[GFN1-xTB (tight binding)] β-GaN, +1.6% isotropic strain within the (001) plane: mean atomic volume = 13 Å³ per atom [measured: unstrained GaN (P63mc): volume = 11.52 Å³/atom (diffraction)]
[GGA-PBE] Ga₂AlAs₂Sb (P3m1, no. 156): mean atomic volume = 26 Å³ per atom
[LDA] HfZrCl₈ (hafnium zirconium chloride) (P2, no. 3): mean atomic volume = 24 Å³ per atom
[EAM (force field)] NiAl3 (R-3m) (remark: doubtful: it relaxed to a cell whose proportions differ from the given one's by over 8%): mean atomic volume = 15 Å³ per atom
[PET-MAD-S 1.6 (machine-learned potential)] PbSiC₂ (P3m1, no. 156): mean atomic volume = 14 Å³ per atom
[GGA-PBE] alpha-cristobalite SiO₂ (P4₁2₁2, no. 92): mean atomic volume = 15 Å³ per atom [measured: volume = 14.27 Å³/atom (296 K, diffraction)]
[RPBE] antiperovskite Sc₃InC: mean atomic volume = 19 Å³ per atom
[GGA-PBE] HfTi₂Nb₃C₅N (Cm, no. 8): mean atomic volume = 11 Å³ per atom